ordered WSe1.25Te0.75 (Cm); HSE06@PBE; calculated minimum direct band gap 1.459 eV
B2 Mg1 Ni2 (I4/mmm); HSE06; volume 9.8 Å³/atom
BaSr2Ca3 (P4/mmm), -2% biaxial strain in the (100) plane; PBEsol; volume 46.9 Å³/atom
ordered Ga0.5In0.5P0.5As0.5 (Pmm2), at 1 GPa; PET-OMat-S (machine-learned potential); volume 24.7 Å³/atom
Cu3 La1 O4 (Pm-3n); r2SCAN; electronic density of states near the Fermi level (within about 0.4 eV) 0.406 states/eV per atom
Ba1 Ge1 Ir1 O6 (P312), +2% biaxial strain in the (0001) plane, other dimensions held; N12; magnetic moment 0.29 μB per atom
Ge1 Se1 U1 (I4/mmm), +1.5% uniaxial strain along [001]; PBEsol; volume 20.6 Å³/atom; vs observed: unstrained Ge1 Se1 U1 (I4/mmm): volume = 21.87 Å³/atom (diffraction)
ordered Ga0.5Al0.5P0.25As0.75 (P3m1), -1% uniaxial strain along [0001]; r2SCAN; harmonic average of the effective mass of holes over crystal directions 0.243 m_0; strain energy 1.109 meV per atom; uniaxial stress (tension positive) -1.603 GPa
Pb2BiInS5 (Cmc21); GAM; effective mass of electrons 0.32 m_0
As2 Hf1 Mn2 (I4/mmm), +1% biaxial strain in the (110) plane, other dimensions held; PBEsol; electronic density of states near the Fermi level (within about 0.2 eV) 0.838 states/eV per atom; strain energy 3.676 meV per atom; mean in-plane stress σ_∥ (positive = tensile) 3.882 GPa
Ca1 Co1 O2 (P4/mmm), at 4 GPa; r2SCAN (remark: doubtful); electronic density of states near the Fermi level (within about 0.2 eV) 0.686 states/eV per atom; Fermi velocity averaged over the Fermi surface 2.883 10⁵ m/s
Bi1 Na1 O6 Zr2 (C2/m); PBEsol; G_VRH 31.26 GPa; isotropic Young's modulus in the Voigt–Reuss–Hill (VRH) scheme 76.47 GPa; isotropic Poisson ratio (VRH) 0.223; longitudinal sound velocity v_l (polycrystalline) 4.132 km s⁻¹; transverse wave speed c_T in a polycrystalline solid 2.467 km s⁻¹
S4 Sc3 (Cmmm); PET-MAD-S 1.6 (machine-learned potential) (remark: without LO-TO splitting); highest Γ-point phonon frequency 352 cm-1
Na2SnI4 (Cmmm); PBEsol; formation enthalpy -1.13 eV per atom
Cl1 Sb1 Se1 (P6_3mc); MACE-MPA-0+D3(BJ) (machine-learned potential); bulk modulus B_0 19 GPa
Bi2 S4 Sr1 (R-3m), on the lattice of CaBi2S4; HSE06+D3(BJ); calculated minimum direct band gap 1.575 eV